Calculated properties

Formula  Symmetry  Case  Theory  Remark  Result  experiment
α-silver gallate  #166  substitutional tellurium on the gallium site, 1 in 13  r2SCAN+rVV10  -  computed widest gap near the Fermi level 1.115 eV; computed gap between filled and empty levels 0.000 eV  undoped AgGaO2 (3-layer polytype, R-3m): band gap 2.5 eV (powder, diffuse reflectance)
TlMnAsI6  #149  neutral iodine vacancy, 27-atom cell  DFT-HSE06  -  computed widest gap near the Fermi level 1.576 eV; computed gap between filled and empty levels 1.576 eV; net spin moment of the cell 16 μB; largest spin moment on one atom 4.684 μB  -
MgAl2O4 spinel  Fd-3m  Ti substituting for Mg, 1 in 8  DFT-HSE06  -  computed widest gap near the Fermi level 5.172 eV; computed gap between filled and empty levels 1.940 eV; net spin moment of the cell 2 μB; largest spin moment on one atom 1.438 μB  -
Ca6TiO8  #225  neutral oxygen vacancy (6-fold site), 30-atom cell  DFT-HSE06  -  computed widest gap near the Fermi level 3.255 eV; computed gap between filled and empty levels 1.499 eV  -
MgCu2SiSe4  Pmn21  C substituting for Se (site 3 of 3), 1 in 16  DFT-HSE06  -  computed widest gap near the Fermi level 1.682 eV; computed gap between filled and empty levels 0.559 eV  -
CuAu-ordered Ga2PAs  P-4m2  Si substituting for Ga, under +1% of biaxial strain in the (001) plane, 6.25% Si  DFT-r2SCAN  -  computed widest gap near the Fermi level 1.386 eV; computed gap between filled and empty levels 0.000 eV  undoped Ga2PAs (alloy, F-43m): band gap 2.0 eV (300 K)
Hf2Ni2AlSb  Fdd2  Nb substituting for Hf, 1 in 8  DFT-HSE06  doubtful: the k-mesh, or the interpolation on it, may be too coarse  computed widest gap near the Fermi level 0.633 eV  -
Mg7BeC16  Cm  close pair  DFT-HSE06  -  computed widest gap near the Fermi level 3.729 eV; computed gap between filled and empty levels 3.729 eV; interaction energy of the pair (negative for attraction) -0.563 eV  -
chromium dinitride  #194  substitutional tungsten on the chromium site, 1 in 18  DFT-HSE06  -  computed widest gap near the Fermi level 0.750 eV; computed gap between filled and empty levels 0.750 eV  -
In4Al7GeP12  P1  middle pair  DFT-HSE06  -  computed widest gap near the Fermi level 1.231 eV; computed gap between filled and empty levels 0.704 eV  -
In5Al3P3As5  #6  neutral arsenic antisite on the phosphorus site (next to 4 In), 32-atom cell  DFT (LDA)  -  computed widest gap near the Fermi level 0.471 eV; computed gap between filled and empty levels 0.471 eV  -
Ba4Ta2O9  #176  substitutional iridium on the tantalum site, 1 in 4  r2SCAN0  doubtful  computed widest gap near the Fermi level 2.445 eV  -
CaB12Sn  #225  -  HSE12  -  computed widest gap near the Fermi level 1.148 eV; computed gap between filled and empty levels 1.148 eV  -
Ruddlesden-Popper dibarium stannate  #139  substitutional cadmium on the tin site, 1 in 5  PBE0  -  computed widest gap near the Fermi level 3.011 eV; net spin moment of the cell 2 μB; largest spin moment on one atom 0.338 μB  -
Bi3InS6  #36  -  DD-r2SCANH  -  computed widest gap near the Fermi level 2.176 eV; computed gap between filled and empty levels 2.176 eV  -
chalcopyrite CdGeP2  I-42d  -  DFT-PBEsol  -  computed widest gap near the Fermi level 0.800 eV; computed gap between filled and empty levels 0.800 eV  band gap 1.8 eV (0 K)
ScInO3  #146  neutral oxygen vacancy (site 2 of 2), 40-atom cell  rMS-RPBEl  -  computed widest gap near the Fermi level 2.612 eV; computed gap between filled and empty levels 2.612 eV  -
GaAl6P4As3  #44  neutral gallium antisite on the phosphorus site (site 2 of 2), 28-atom cell  DFT-HSE06  doubtful: the moment doesn't fit the electron count, so bands are partly filled on this k-mesh  computed widest gap near the Fermi level 0.219 eV; computed gap between filled and empty levels 0.000 eV; net spin moment of the cell 1.5 μB; largest spin moment on one atom 0.271 μB  -
3C-SiC  F-43m  Fe substituting for Si, 1 in 27  DFT-r2SCAN  -  computed widest gap near the Fermi level 0.689 eV; computed gap between filled and empty levels 0.689 eV  undoped SiC (β (cubic, diamond-type), F-43m): band gap 2.2 eV
SrBiO2Cl  P21/m  neutral Cl vacancy, 30-atom cell  DD-RSH-CAM  -  computed widest gap near the Fermi level 3.556 eV; computed gap between filled and empty levels 1.449 eV; net spin moment of the cell 1 μB; largest spin moment on one atom 0.037 μB  undoped SrBiO2Cl (Cmcm): band gap 3.5 eV (powder)
YDS  #11  substitutional lanthanum on the yttrium site, 1 in 8  DFT-HSE06  -  computed widest gap near the Fermi level 7.040 eV; computed gap between filled and empty levels 7.040 eV  -
BaLaZnNbO6  #1  substitutional sulfur on the oxygen site (site 3 of 6), 1 in 24  AM05  -  computed widest gap near the Fermi level 3.023 eV; computed gap between filled and empty levels 3.023 eV  -
Ca2PtO4  #65  substitutional sulfur on the oxygen site (4-fold site), 1 in 16  DFT-HSE06  -  computed widest gap near the Fermi level 2.799 eV; computed gap between filled and empty levels 2.799 eV  -
monoclinic zinc diarsenide  -  -  DFT-PBEsol  -  computed widest gap near the Fermi level 0.236 eV; computed gap between filled and empty levels 0.236 eV  band gap 0.92 eV